| Compound | Symmetry | Theory | Volume [Å³ per atom] | observed |
|---|---|---|---|---|
| GaBNP | P3m1 | GGA-PBEsol | 12 | - |
| ZrGeO4 | I41/a | rigid-ion Morse (force field) | 11 | volume = 10.41 Å³/atom (diffraction) |